Benchmark for TbCd2 (P6/mmm)

### Volume
| source | value | notes |
|---|---|---|
| r2SCAN meta-GGA | 24.25 Å³/atom | calculated |
| DFT (PBE) | 24.79 Å³/atom | calculated |
| measured | 23.96 Å³/atom | diffraction |